When Bi-site Zn in LiBiSn2O6 in #146 (1 in every 4 substituted) is calculated with mBJ, the net spin moment of the cell is 1 μB and the largest spin moment on one atom is 0.070 μB. When C-site B in zinc blende carborundum (1 in every 16 substituted) is calculated with GGA-PBE (remark: doubtful), the net spin moment of the cell is 0.330 μB and the largest spin moment on one atom is 0.019 μB. We ran rVV10 on an isolated sheet of W2MoS6 in #8 (1 monolayer) and found that its cleavage energy is 0.5 J/m2. We ran SevenNet-l3i5 (machine-learned potential) on Fe2CoNi in Pmmm and found that its formation energy is -0.1 eV/atom. When ordered In0.5Ga0.5Se in #187 is calculated with PBE+D3(BJ), the lattice constant a is 3.891 Å and the lattice constant c is 16.45 Å. We ran GGA-PBE on ordered Ba2ZnAs0.5P0.5Bi in #8 and found that its mean distance from As to its 2 nearest neighbours is 2.623 Å and its mean distance from P to its 2 nearest neighbours is 2.493 Å. We ran GGA-PBE on a (111)-oriented fcc cobalt metal surface (slab thickness = 8.1 Å) and found that its mean distance to the nearest neighbour is 2.435 Å, its distance between the film's outermost nuclei is 6.018 Å and its shortest distance between two atoms is 2.435 Å. When a (110)-oriented ordered Ta0.5Nb0.5C surface in #123 (slab thickness = 4.4 Å) is calculated with GGA-PBEsol (remark: doubtful), the density of states within about 0.2 eV of the Fermi level is 0.390 states/eV per atom. When Mg5HgSSe5 in #8 is calculated with GGA-PBEsol, the volume is 26 Å³/atom. We ran GGA-PBEsol on a (100)-oriented ordered TiSi0.5Ge0.5 surface in #12 (slab thickness = 11.1 Å) (remark: doubtful: it includes the strain energy of another functional's geometry) and found that its surface energy is 1.3 J/m2. When Mn substituting for Nb in ZrNbC2 in R-3m (1 in 7) is calculated with LDA, the density of states within about 0.4 eV of the Fermi level is 0.327 states/eV per atom, the spin polarisation near the Fermi level is -6.27 %, the net spin moment of the cell is 1.846 μB and the largest spin moment on one atom is 1.990 μB. We ran PBEsol+D3(BJ) on P substituting for Se in InGa3SeS3 in P3m1 (1 in 4) (remark: doubtful) and found that its net spin moment of the cell is 0.410 μB and its largest spin moment on one atom is 0.040 μB. When an isolated sheet of SnPtS2Se2 in #6 (2L) is calculated with PET-OMat-S+D3(BJ) (machine-learned potential), the cleavage energy is 0.5 J/m2. We ran GGA-PBEsol on Sc3Y2N5 in #139 and found that its volume is 13 Å³/atom. When Al-site Ga (next to 4 As) in Al3PAs2 in #119 (1 in every 15 substituted) is calculated with MACE-MPA-0+D3(BJ) (machine-learned potential), the substitution energy is 0.2 eV. We ran r²SCAN on an isolated sheet of ordered ZrSTe0.5Se0.5 and found that its ionization energy is 5.6 eV. When ZrNb in #11 is calculated with GGA-PBEsol, the lattice constant a is 3.019 Å, the lattice constant b is 4.596 Å, the lattice constant c is 5.765 Å, the density is 7.800 g/cm³, the mean distance to the nearest neighbour is 2.821 Å and the β of the conventional cell is 101.4 °. When a neutral Ti vacancy in TiN in I4/mmm (under -4.5% of biaxial strain in the (001) plane, 32-atom cell, N-rich) is calculated with LDA, the formation energy is -0.7 eV. We ran GGA-PBE on a (11-20) slab of scandium orthoaluminate (ScAlO3) in #161 (slab thickness = 5.1 Å) and found that its surface energy is 1.4 J/m2. We ran MACE-MPA-0 (machine-learned potential) on CoCuFe4O8 in #216 and found that its shear modulus (Hill average) is 58.24 GPa, its Young's modulus (Hill average) is 155.9 GPa, its highest zone-centre vibration of the computed cell is 569.1 cm⁻¹, its energy of mixing from CuFe2O4 and CoFe2O4 in the I41/amd structure is -8.783 meV/atom, its Poisson's ratio (Hill average) is 0.339 and its longitudinal speed of sound in a polycrystal is 6.918 km/s. When the neutral O self-interstitial in silicon(IV) oxide (SiO2) in #33 (24-atom supercell, O-rich conditions) is calculated with PW91 (remark: doubtful: it includes the strain energy of another functional's geometry), the formation energy is 1.9 eV. We ran GGA-PBEsol on a (110)-oriented rock salt barium monosulfide surface (slab thickness = 13.7 Å) and found that its theoretical band gap is 1.8 eV. When bulk BaS (Fm-3m) is measured, the band gap is 3.88 eV. We ran PBE+D3(BJ) on a (100)-oriented Zn3SSe2 surface in #36 (slab thickness = 17.6 Å) and found that its electron affinity is 3.8 eV. We ran GGA-PBE on an isolated sheet of SnBi2Se2Te2 in #160 (1 monolayer) (remark: doubtful) and found that its electron affinity is 3.5 eV.